First-principles data

Li$_{2}$SrSnTe$_{2}$Se$_{2}$ (Fmm2) by DFT (r2SCAN) (remark: without LO-TO splitting) → ω$_{max}$(Γ) 336 cm^-1
barium strontium gallium silicide (BaSrGa$_{2}$Si$_{2}$) (P4mm) by DFT (PBEsol) (remark: without LO-TO splitting) → ω$_{max}$(Γ) 261 cm^-1
CuC2As3 (Cmcm) by HSE06+D3(BJ) (remark: without LO-TO splitting) → ω$_{max}$(Γ) 1029 cm^-1
hexagonal Gd$_{2}$O$_{3}$, (10$\bar{1}$0) plane strained biaxially by -3.6%, remaining dimensions unchanged by PET-OMat-S (machine-learned potential) (remark: without LO-TO splitting) → ω$_{max}$(Γ) 504 cm^-1 [observed: unstrained Gd2O3 (Ia-3): highest zone-centre phonon 569 cm⁻¹ (powder, Raman)]
ZrHgSe2 (R3m) by PET-MAD-S 1.6 (machine-learned potential) (remark: without LO-TO splitting) → ω$_{max}$(Γ) 257 cm^-1
Hf3S5Se (Cm) by PET-MAD-S 1.6+D3(BJ) (machine-learned potential) (remark: without LO-TO splitting) → ω$_{max}$(Γ) 326 cm^-1
Ag8SeF6 (R-3) by DFT (PBEsol) (remark: without LO-TO splitting) → ω$_{max}$(Γ) 312 cm^-1
HfOsCoGa intermetallic (F$\bar{4}$3m), in the unit cell of HfFeCoGa by PET-OMat-S (machine-learned potential) (remark: without LO-TO splitting) → ω$_{max}$(Γ) 237 cm^-1
Pd$_{5}$Sn intermetallic (C2), in the unit cell of Ag$_{5}$Sn by PET-OMAD-S (machine-learned potential) (remark: without LO-TO splitting) → ω$_{max}$(Γ) 136 cm^-1
gallium aluminum arsenide (GaAl$_{5}$As$_{6}$) (C222) by DFT (r2SCAN) (remark: without LO-TO splitting) → ω$_{max}$(Γ) 394 cm^-1
NiAu2Zn (Fm-3m) by hybrid DFT (HSE06) (remark: without LO-TO splitting) → ω$_{max}$(Γ) 180 cm^-1
ScZrZn2 (P4/mmm) by SevenNet-0 (machine-learned potential) (remark: without LO-TO splitting) → ω$_{max}$(Γ) 158 cm^-1